According to r2SCAN, CaHgO$_2$ (R$\bar{3}$m) (+4.5% uniaxial strain parallel to [11$\bar{2}$0]) has a calculated minimum direct energy gap of 3.268 eV.

At the EAM (force field) level, WMo$_2$Pt (Ama2) (remark: without LO-TO splitting) shows a top zone-centre optical mode of 338 cm^-1.

According to r2SCAN, NaSbW$_2$O$_8$ (I$\bar{4}$) has a lowest zone-centre optic mode frequency (negative when imaginary) of -115.1 cm^-1.

According to HSE06, Ge4S3Se3Te2 (P3m1) has a calculated bandgap of 0.0 eV.

According to PET-OMat-S (machine-learned potential), AgCuHgGeS$_4$ (I$\bar{4}$) has an enthalpy of formation of -0.3 eV/atom.

According to r2SCAN, In$_2$Ga$_3$P$_3$Sb$_2$ (R3m) has a volume per atom of 26 Å3/atom.

At the r2SCAN level, YRu2GeSi (I4mm) (+2% biaxial strain in the (001) plane) shows an E$_{strain}$ of 12.53 meV/atom and a half-trace of the in-plane stress tensor (compression negative) of 5.781 GPa.

At the PBEsol level, RbScO$_2$ (R$\bar{3}$m) shows a lowest zone-centre optic mode frequency (negative when imaginary) of 92.60 cm^-1, a directionally averaged lattice thermal conductivity κ$_L$ at 300 K of 7.407 W m-1 K-1, a lattice thermal conductivity perpendicular to the c axis at 300 K of 8.536 W m-1 K-1, a κ$_L$ along the c axis at 300 K of 5.148 W m-1 K-1 and a directionally averaged lattice thermal conductivity at 300 K without isotope scattering of 7.450 W m-1 K-1.

At the LDA level, V$_3$Cu (Cmmm) shows a density of states within about 0.2 eV of the Fermi energy of 0.881 states/eV per atom and a Fermi-surface average of v$_F$ of 3.346 10⁵ m/s.

According to r2SCAN+D3(BJ), Hf$_2$SnSTe$_5$ (Cm) has a bulk modulus B of 22 GPa.

At the PBEsol level, LaYV$_2$O$_8$ (I$\bar{4}$) (-1% biaxial strain parallel to (100)) shows an E$_{strain}$ of 1.465 meV/atom and a half-trace of the in-plane stress tensor (compression negative) of -1.898 GPa.

According to HSE06, LaIn (Cmcm) has an enthalpy of formation of -0.6 eV/atom.

According to MACE-MPA-0 (machine-learned potential), Mg$_2$CdZn$_2$O$_5$ (I$\bar{4}$m2) has a volume per atom of 13 Å3/atom.

According to rev-vdW-DF2, Hf$_3$ScAg$_4$ (I4mm) (remark: doubtful: it includes the strain energy of another functional's geometry) has an enthalpy of formation of -0.2 eV/atom.

According to MS1, HfNb2Pt (P42/mmc) (on the lattice of TiNb2Pt) has a density of states within about 0.2 eV of the Fermi energy of 0.621 states/eV per atom.

At the PBEsol level, KHf$_2$N$_3$ (P$\bar{3}$m1) shows a conduction-band effective mass of 0.53 m0.

According to PBEsol on HSE06 bands + SOC, SiC (Imm2) (under 4 GPa pressure) (remark: doubtful) has a p-type carrier mobility at 300 K (orientational average) of 789.3 cm2/V·s. Measurements on SiC (6-layer polytype, P63mc) at ambient pressure find a hole mobility of 90 cm²/(V s) (300 K, handbook's upper value for pure samples).

According to PBEsol, RhB (P$\bar{6}$m2) has a density of states within about 0.2 eV of the Fermi energy of 0.321 states/eV per atom, a Fermi-surface average of v$_F$ of 3.297 10⁵ m/s, a G$_{VRH}$ of 61.23 GPa, a VRH Young's modulus of 171.7 GPa, an elastic constant C$_{11}$ of 327.4 GPa and an elastic constant C$_{12}$ of 297.0 GPa.

According to EAM (force field), Ta$_2$CoAl$_3$ (R$\bar{3}$m) (-0.5% uniaxial strain parallel to [11$\bar{2}$0]) (remark: doubtful: it relaxed to a cell whose proportions differ from the given one's by over 8%) has a lowest zone-centre optic mode frequency (negative when imaginary) of -50.11 cm^-1.

At the AM05 level, SrPdBi2O6 (R3) (remark: doubtful: it includes the strain energy of another functional's geometry) shows an enthalpy of formation of -1.2 eV/atom.

At the PBEsol level, Mo$_2$VRh (P4/mmm) shows a bulk modulus B of 260 GPa.

According to r2SCAN, Al$_2$BP$_2$As (I$\bar{4}$m2) (-0.8% biaxial strain parallel to (001)) has a (001) out-of-plane strain of 0.551 %.

At the PBEsol level, Cs$_2$LiRhF$_6$ (P$\bar{3}$m1) shows a lowest zone-centre optic mode frequency (negative when imaginary) of 33.07 cm^-1, an ε$_∞$ (isotropic average) of 2.546, a zero-frequency electronic refractive index (directional average) of 1.596 and a n$_e$ − n$_o$ of 0.023.

At the SG4 level, BaHOI (P63mc) shows a conduction-band effective mass of 0.33 m0.

At the r2SCAN level, SrCa$_5$P$_3$At$_3$ (Cm) (under 6 GPa pressure) shows a static ε$_r$ of 10.

According to PET-OMat-S (machine-learned potential), TiP (R3m) has a volume per atom of 16 Å3/atom.

According to r2SCAN+rVV10, PbO (Pmn21) has a density of 9.901 g/cm^3, a mean distance to the closest neighbouring atom of 2.225 Å, a cell parameter a of 3.494 Å, a lattice parameter b of 6.044 Å and a c-axis length of 3.545 Å. Measurements on PbO (phase not stated) find a density of 9.14 g/cm³ (298 K).

According to r2SCAN, Ni7Al (I4/mmm) (+1.5% biaxial strain in the (100) plane, other dimensions held) has a total magnetic moment per atom of 0.5 Bohr magnetons per atom.

At the PBEsol level, CaY$_2$SnO$_6$ (R3) (+4.5% biaxial strain parallel to (10$\bar{1}$0)) shows an E$_{strain}$ of 33.95 meV/atom and a half-trace of the in-plane stress tensor (compression negative) of 8.554 GPa.

At the PBEsol level, Na$_2$CdI$_4$ (Cmmm) (remark: doubtful) shows a conduction-band effective mass of 0.34 m0.

According to r2SCAN, RuGe$_2$ (C2/m) (+1% uniaxial strain parallel to [100]) has a cell parameter a of 9.089 Å, a lattice parameter b of 3.083 Å, a c-axis length of 7.687 Å, a density of 8.716 g/cm^3, a mean distance to the closest neighbouring atom of 2.498 Å and a minimum distance from Ge to its nearest neighbors of 2.425 Å.

At the SevenNet-l3i5 (machine-learned potential) level, Hg5SSeTe3 (R3m) (remark: without LO-TO splitting) shows a top zone-centre optical mode of 221 cm^-1.